compound & symmetry & system & theory & remark & result & expt. \\
\hline
rutile hafnium dioxide & - & - & PBEsol & - & volume 12.5 Å^3/atom & HfO2 (P21/c): volume = 11.53 Å³/atom (diffraction) \\
dibismuth tritelluride & - & two-dimensional (2D) nanosheet & LAK & - & conduction band minimum below the vacuum level 4.38 eV & - \\
Co3NiSi8 & I4/mmm & +0.75% biaxial strain in the (001) plane & PBE & - & volume 13.0 Å^3/atom & - \\
orthorhombic CrW₂CN₂ & Amm2 & +1% [100] uniaxial strain & PET-OMat-S (machine-learned potential) & - & strain energy Es 2.233 meV per atom; uniaxial normal stress (compression negative) 7.306 GPa & - \\
tetragonal CaPbAl₄Te₈ & P422 & - & HSE06@PBE & - & calculated minimum vertical band gap 2.183 eV & - \\
tetragonal CdSnO₂ & P4mm & at the lattice parameters of MgSnO₂ & HSE06@PBE & - & calculated minimum vertical band gap 1.562 eV & - \\
rhombohedral Cd₃Zn₂S₅ & R3m & +1% [112̄0] uniaxial strain & Stillinger-Weber (force field) & - & strain energy Es 0.727 meV per atom; uniaxial normal stress (compression negative) 1.063 GPa & - \\
monoclinic Ag₂Cu₃NiSn₂ & Pm & (100) in-plane biaxial strain of +1.5% & PET-OMat-S (machine-learned potential) & - & volume 16.0 Å^3/atom & - \\
Zn2SeTe & R3m & +2.4% biaxial strain in the (0001) plane & PBEsol & - & strain energy Es 8.401 meV per atom & - \\
β-Si3N4 & P63/m & +2% uniaxial strain along [11-20] & PBE & - & c-axis lattice parameter 2.921 Å; calculated density 3.100 g/cm³; mean NN distance 1.749 Å; minimum distance from Si to its nearest neighbors 1.746 Å; longest Si–X distance (X = first-shell neighbor) 1.760 Å; average transverse strain -0.534 % & unstrained Si3N4 (β (hP14), P63/m): a = 7.608, c = 2.911 Å; unstrained Si3N4 (β, P63/m): density = 3.1 g/cm³ (ceramic, hot-pressed) \\
trigonal GaAl₂P₃ & P3m1 & - & PBE & - & volume 21.1 Å^3/atom & - \\
KTlCl2 & P-3m1 & - & PBE & without LO-TO splitting & maximum zone-center phonon frequency (no LO-TO splitting) 150 cm⁻¹ & - \\
Pb4S3Se & Cmmm & -1.5% biaxial strain in the (001) plane & PBE & - & lattice constant a 8.445 Å; b lattice parameter 11.94 Å; c-axis lattice parameter 4.335 Å; calculated density 7.625 g/cm³; mean NN distance 2.976 Å; minimum distance from Se to its nearest neighbors 3.026 Å & - \\
hexagonal SiGe & P6̄m2 & (101̄0) plane strained biaxially by +2.4%, remaining dimensions unchanged & Tersoff (force field) & without LO-TO splitting & maximum zone-center phonon frequency (no LO-TO splitting) 481 cm⁻¹ & Si0.5Ge0.5 (diamond-type random alloy, Fd-3m): highest zone-centre phonon = 490 cm⁻¹ (film, 300 K, Raman scattering) \\
monoclinic Te₈S & C2 & - & HSE06@PBE & - & calculated minimum vertical band gap 0.529 eV & - \\
rhombohedral aluminium monoxycarbide & R3m & - & WC & doubtful: it includes the strain energy of another functional's geometry & ΔEf -1.11 eV atom⁻¹ & - \\
rhombohedral Mg₆P₃As & R3̄m & - & PET-OMAD-S (machine-learned potential) & - & G_Hill 40.02 GPa; Young's modulus E in the Hill approximation 97.38 GPa; elastic modulus C11 112.6 GPa; elastic modulus C12 30.32 GPa; elastic modulus C13 32.53 GPa; elastic modulus C33 100.0 GPa & - \\
tetragonal Ba₂CuTeO₆ & I4/mmm & - & PBEsol & - & N(E) within ~0.2 eV of EF 0.158 states/eV per atom; G_Hill 38.10 GPa; Young's modulus E in the Hill approximation 101.1 GPa; largest local spin magnetic moment μ_spin 0.545 μ_B; Hill-averaged Poisson ratio 0.327; longitudinal sound velocity vl (polycrystalline) 4.597 km s⁻¹ & - \\
Ge2SiN4 & Cc & -1.5% biaxial strain in the (010) plane & PBE & - & effective mass of electrons 0.31 m_0 & - \\
hexagonal HfZr & P6̄m2 & (0001) in-plane biaxial strain of -1.5% & r²SCAN & - & N(E) within ~0.2 eV of EF 0.785 states/eV per atom; Fermi-surface average of vF 3.726 10⁵ m/s; strain energy Es 6.870 meV per atom; direction-averaged in-plane stress σip (positive for tension) -3.147 GPa & - \\
cubic LaLuAl₂O₆ & Fm3̄m & - & PBE0@PBE & - & calculated bandgap 5.71 eV & - \\
trigonal Au₃AgIn & P3m1 & (0001) in-plane biaxial strain of +2% & PET-OMat-S (machine-learned potential) & - & volume 21.5 Å^3/atom & - \\
KGeAsCl2 & P-6m2 & - & PET-OMat-S (machine-learned potential) & - & softest optical mode frequency at q = 0 (negative if unstable) -175.8 cm⁻¹ & - \\
tetragonal In₃GaAs₂Bi₂ & P4̄m2 & - & MACE-MPA-0+D3(BJ) (machine-learned potential) & without LO-TO splitting & maximum zone-center phonon frequency (no LO-TO splitting) 209 cm⁻¹ & - \\